According to r²SCANh, a neutral O vacancy (site 5 of 5) in H2CuSeO5 [P-1] (36-atom cell) (remark: doubtful) has a calculated largest eigenvalue gap in the neighborhood of the Fermi level of 2.346 eV. According to r²SCAN0, AuCuF6 [R-3] has a calculated largest eigenvalue gap in the neighborhood of the Fermi level of 0.950 eV and a calculated energy gap between occupied and unoccupied states of 0.950 eV. According to hybrid DFT (HSE06), zircon-type hafnium silicate has a calculated largest eigenvalue gap in the neighborhood of the Fermi level of 7.291 eV and a calculated energy gap between occupied and unoccupied states of 7.291 eV. Experiment gives HfSiO4 (amorphous) a band gap of 6.0 eV. According to M05-2X, W2S2SeTe [P3m1] (remark: doubtful) has a calculated largest eigenvalue gap in the neighborhood of the Fermi level of 2.857 eV. According to r²SCAN+D4, ordered In0.2Ga0.8N [Imm2, No. 44] has a calculated largest eigenvalue gap in the neighborhood of the Fermi level of 1.379 eV and a calculated energy gap between occupied and unoccupied states of 1.379 eV. When In0.2Ga0.8N (alloy, P63mc) is measured, the band gap is 2.58 eV (film, 51 nm, band-edge photoluminescence peak). According to PBE0, In2Al2NP3 [Pmm2, No. 25] has a calculated largest eigenvalue gap in the neighborhood of the Fermi level of 1.463 eV and a calculated energy gap between occupied and unoccupied states of 1.463 eV. According to hybrid DFT (HSE06), H4Mn2P2SO9 [P1] (close pair) (remark: not the ground state) has a calculated largest eigenvalue gap in the neighborhood of the Fermi level of 1.675 eV, a calculated energy gap between occupied and unoccupied states of 1.675 eV, a cell spin magnetic moment of 16 μ_B and a maximum spin magnetic moment on a single atom of 3.551 μ_B. At the DD-r²SCANH level, a neutral Ti vacancy defect in indium titanate [Cmcm, No. 63] (32-atom host supercell) shows a calculated largest eigenvalue gap in the neighborhood of the Fermi level of 3.071 eV, a calculated energy gap between occupied and unoccupied states of 3.071 eV, a cell spin magnetic moment of 2 μ_B and a maximum spin magnetic moment on a single atom of 0.645 μ_B.